{"formula": "SmPt2Zn2", "sg": "No. 123", "case": "biaxially strained by +0.8% in the (110) plane", "xc": "PBEsol", "DOS spin polarization near E_F [%]": 84.39, "⟨σ_∥⟩ (tension positive) [GPa]": 1.260}
{"formula": "NpBi2", "sg": "Cmce", "xc": "LDA", "electronic DOS in a window of about ±0.4 eV centered on the Fermi energy [states/eV per atom]": 2.650, "DOS spin polarization near E_F [%]": 84.20, "largest atomic spin magnetic moment [Bohr magnetons]": 3.732}
{"formula": "Ta4Au", "sg": "No. 87", "xc": "LDA", "electronic DOS in a window of about ±0.2 eV centered on the Fermi energy [states/eV per atom]": 0.862}
{"formula": "TiN2O6F2", "sg": "No. 164", "xc": "r²SCAN+D3(BJ)", "cell volume per atom [A^3/atom]": 10.7}
{"formula": "cubic perovskite LiTaO3", "xc": "mBJ+SOC", "electron band mass [m_e]": 0.51}
{"formula": "VNbWRu3", "sg": "No. 99", "case": "biaxially strained by -0.8% in the (001) plane", "xc": "PET-MAD-S 1.6 (machine-learned potential)", "strain energy [meV/atom]": 2.213, "⟨σ_∥⟩ (tension positive) [GPa]": -3.026}
{"formula": "GaAl2PAs2", "sg": "No. 44", "case": "biaxially strained by -2% in the (100) plane", "xc": "PBEsol", "static dielectric constant κ": 12.0}
{"formula": "Sr2Ga2Bi", "sg": "Cmmm", "xc": "WC", "electronic DOS in a window of about ±0.2 eV centered on the Fermi energy [states/eV per atom]": 0.557}
{"formula": "La4Au3Ga", "sg": "No. 25", "xc": "PBEsol", "remark": "without LO-TO splitting", "top zone-centre optical mode [cm⁻¹]": 147}
{"formula": "ScGeSbSe4", "sg": "No. 160", "xc": "vdW-DF-C09", "cell volume per atom [A^3/atom]": 24.9}
{"formula": "SnSi7", "sg": "R-3m", "case": "on the lattice of GeSi7", "xc": "vdW-DF2", "electronic DOS in a window of about ±0.4 eV centered on the Fermi energy [states/eV per atom]": 0.155}
{"formula": "LaAu2GeSb", "sg": "No. 129", "xc": "MACE-MPA-0 (machine-learned potential)", "lowest optical phonon frequency at Γ (imaginary shown as negative) [cm⁻¹]": -29.04}
{"formula": "Rh3Cu2Ag2", "sg": "No. 63", "xc": "PBEsol", "formation enthalpy [eV/atom]": 0.16}
{"formula": "Cd2Al", "sg": "No. 71", "xc": "SevenNet-l3i5 (machine-learned potential)", "remark": "doubtful: it relaxed to a cell whose proportions differ from the given one's by over 8%", "maximum zone-centre vibrational frequency of the computational cell [cm⁻¹]": 166.2}
{"formula": "Cd2Zn4S2TeSe3", "sg": "No. 8", "case": "uniaxial [001] strain of +2%", "xc": "HSE06", "length of lattice vector a [Å]": 21.47, "b lattice parameter [Å]": 4.097, "lattice parameter c [Å]": 7.289, "crystallographic density D_x [g/cm³]": 5.059, "mean nearest-neighbour distance [Å]": 2.451, "d_min(Se–first shell) [Å]": 2.458}
{"formula": "CrTi3C2N2", "sg": "No. 187", "xc": "r2SCAN", "electronic DOS in a window of about ±0.2 eV centered on the Fermi energy [states/eV per atom]": 0.362, "DOS spin polarization near E_F [%]": 19.12, "largest atomic spin magnetic moment [Bohr magnetons]": 2.519}
{"formula": "LiSr2AgP2", "sg": "No. 187", "case": "in the LiBa2AgP2 lattice", "xc": "SevenNet-0 (machine-learned potential)", "c44 [GPa]": 10.41, "VRH Poisson's ratio": 0.289, "polycrystalline longitudinal elastic wave velocity v_l [km/s]": 3.429, "transverse elastic wave velocity in the polycrystal [km/s]": 1.867, "Debye temperature derived from elastic moduli [K]": 208.6}
{"formula": "CaSc2FeO6", "sg": "R-3", "xc": "PBEsol", "cell volume per atom [A^3/atom]": 11.6}
{"formula": "Co2SbO6", "sg": "No. 162", "xc": "HSE06", "net magnetization [μB per atom]": 0.11}
{"formula": "CoIn2", "sg": "No. 70", "case": "at p = 10 GPa", "xc": "r2SCAN", "length of lattice vector a [Å]": 5.053, "b lattice parameter [Å]": 9.160, "lattice parameter c [Å]": 17.22, "crystallographic density D_x [g/cm³]": 9.621, "mean nearest-neighbour distance [Å]": 2.595, "d_min(Co–first shell) [Å]": 2.583, "lab value": "CoIn2 (CuMg2 type, Fddd) at ambient pressure: density 8.68 g/cm³; CoIn2 (Fddd): a = 5.282, b = 9.402, c = 17.846 Å (diffraction, on the paper's own axes)"}
{"formula": "β-MnB", "case": "up-up-down-down spin configuration", "xc": "SOGGA", "remark": "doubtful: it includes the strain energy of another functional's geometry", "ΔE vs. the calculation with initially parallel spins [meV per Mn atom]": 64.05}
{"formula": "ordered Cs2KSb0.5P0.5", "sg": "No. 187", "xc": "PBEsol", "remark": "doubtful: the gap is so narrow that the bands may be inverted", "harmonic mean of the directional hole effective masses [m_e]": 1.325}
{"formula": "BaMgZnGa2", "sg": "No. 119", "xc": "MACE-MPA-0 (machine-learned potential)", "cell volume per atom [A^3/atom]": 24.5}
{"formula": "Ir6Ge2Si", "sg": "No. 189", "xc": "HSE06", "remark": "doubtful: it includes the strain energy of another functional's geometry", "formation enthalpy [eV/atom]": -0.18}
{"formula": "Sr3AsClBr2", "sg": "No. 123", "case": "biaxially strained by +1% in the (001) plane", "xc": "PBEsol", "cell volume per atom [A^3/atom]": 33.5}
{"formula": "Mo6Ru7", "sg": "R-3m", "xc": "r2SCAN", "electronic DOS in a window of about ±0.4 eV centered on the Fermi energy [states/eV per atom]": 1.027}
{"formula": "TiMo3S2Se4Te2", "sg": "P3m1", "xc": "r²SCAN+rVV10", "electronic DOS in a window of about ±0.4 eV centered on the Fermi energy [states/eV per atom]": 0.223, "DOS spin polarization near E_F [%]": 25.14, "largest atomic spin magnetic moment [Bohr magnetons]": 0.840}
{"formula": "NbSn2", "sg": "No. 181", "xc": "r2SCAN", "electronic DOS in a window of about ±0.2 eV centered on the Fermi energy [states/eV per atom]": 0.543, "total-energy difference E − E_Fddd [meV/atom]": 37.34}
{"formula": "Mg2AgAlTe4", "sg": "No. 121", "xc": "PBEsol", "cell volume per atom [A^3/atom]": 31.6}
{"formula": "Hf2TiSiC4", "sg": "No. 156", "case": "P3m1 site ordering, fraction of unlike pairs = 30%", "xc": "HSE06", "crystallographic density D_x [g/cm³]": 7.309, "mean nearest-neighbour distance [Å]": 2.011, "length of lattice vector a [Å]": 3.403, "lattice parameter c [Å]": 21.79}
{"formula": "B2Al5As4Bi3", "sg": "No. 160", "case": "at p = 4 GPa", "xc": "PBEsol", "calculated electronic band gap [eV]": 0.00}
{"formula": "rock-salt GaN", "sg": "Fm-3m", "case": "-1.5% biaxial strain in the (110) plane", "xc": "HSE06", "crystallographic density D_x [g/cm³]": 7.632, "mean nearest-neighbour distance [Å]": 2.073, "d_min(Ga–first shell) [Å]": 2.073, "distance from Ga to its farthest first-shell neighbor [Å]": 2.096, "ε_zz (z normal to the (110) plane) [%]": 0.725, "lab value": "unstrained GaN (wurtzite, P63mc): density 6.15 g/cm³"}